Computed values

Cu2HfSSe2 [#12], uniaxial ε_[010] = +2.4%, ε_⊥ = 0 / MACE-MPA-0 (machine-learned potential) / strain energy: 3.516 meV/atom / tension-positive uniaxial stress: 2.224 GPa
MnRu2Co [I4/mmm], on the lattice of MnFe2Co / GGA-PBEsol (remark: doubtful) / N(E) within ~0.2 eV of E_F: 1.089 states/eV per atom / largest atomic spin magnetic moment: 0.682 Bohr magnetons
β-Ta2N, (0001) plane strained biaxially by -0.75% / v2-sregTM / N(E) within ~0.2 eV of E_F: 0.340 states/eV per atom
CoC4N2H4Br2 [#65] / rVV10 (remark: without LO-TO splitting) / highest-frequency Γ mode without LO–TO splitting: 3188 cm-1
Ru2Al3 [#139], at a pressure of 5 GPa / CHGNet 0.3.0 (machine-learned potential) / volume: 13.5 Å3/atom
Mo4IrRhAl6 [P-3m1] / r²SCAN / D_calc: 8.037 g cm⁻³ / mean distance to the closest neighbouring atom: 2.528 Å / lattice parameter along the a axis: 5.092 Å / lattice parameter c: 7.738 Å / average nearest-neighbor distance at the 16-coordinate Mo site: 2.948 Å
Kr [Fm-3m] / r²SCAN+rVV10 / median photon energy of the optical transitions: 13.43 eV / structural energy difference ΔE relative to the hcp phase: 0.02 meV/atom
TiCo2Sn [#123], (001) plane strained biaxially by -0.5% / r²SCAN / volume: 14.2 Å3/atom [experimental value: unstrained TiCo2Sn (Fm-3m): volume = 13.91 Å³/atom (diffraction)]